Q: What does r2SCAN meta-GGA give for zinc-blende Al0.75Sc0.25N doped with 6.25% Ca on the cation sublattice and compensated by 2.08% vacancies on the N sublattice (0 GPa, Al33Sc12Ca3N47 quasirandom supercell, single configuration) (remark: not checked against measurements)?
A: The a is 4.542 angstrom.

Task: estimate the RPBE result for Li2Pd [P6/mmm] (remark: the lattice has imaginary phonons at 295 K in one or more functionals).
Answer: lattice constant a 4.3122 angstrom and lattice parameter c 2.7453 angstrom
As measured, it has a = 4.222, c = 2.724 Å (diffraction).

Task: estimate the r2SCAN meta-GGA result for LiRuGa2 [Fm-3m].
Answer: lattice constant a 6.0014 angstrom
In the lab, it shows a = 6.077 Å (diffraction).

Task: estimate the DFT-LDA result for CaTiO3 (perovskite) ((001) film clamped to the lattice of SrRuO3, space group Pmn21, pseudocubic axes a ≤ b) (remark: not checked against measurements).
Answer: lattice constant a 3.864 angstrom, unit-cell edge length b 3.864 angstrom, lattice parameter c 3.703 angstrom, unit-cell volume per formula unit (V/Z) 55.30 Å3 and average M–X–M angle between connected octahedra 153.1 degrees

Q: What does GGA-PBEsol give for ScAu2In [Fm-3m]?
A: The lattice constant a is 6.686 angstrom.
Experiment gives it a = 6.692 Å.

Task: estimate the r2SCAN meta-GGA result for Al0.67Sc0.33N with 8.33% cation-site La doping in the layered-hexagonal (h-BN-type) phase, layers held planar (film constrained in plane to the (0001) net of the wurtzite phase, equibiaxial strain -1%, alloy modeled by one Al28Sc16La4N48 SQS) (remark: not checked against measurements).
Answer: a 3.300 angstrom and lattice constant c 4.785 angstrom

Task: estimate the DFT-LDA result for layered hexagonal (held flat) AlN with Mg on 4.17% of the cation sites and Ta on 2.08% of the cation sites (stress-free, one quasi-random Al45Mg2TaN48 cell) (remark: not checked against measurements).
Answer: a 3.293 angstrom and lattice constant c 4.122 angstrom

Q: What does r2SCAN+rVV10 give for beryllium-doped wurtzite ZnO (8.33% of cation sites) ((0001)-oriented film at +2% biaxial strain, single Zn44Be4O48 special quasirandom structure) (remark: not checked against measurements)?
A: The a is 3.242 angstrom and the lattice constant c is 5.016 angstrom.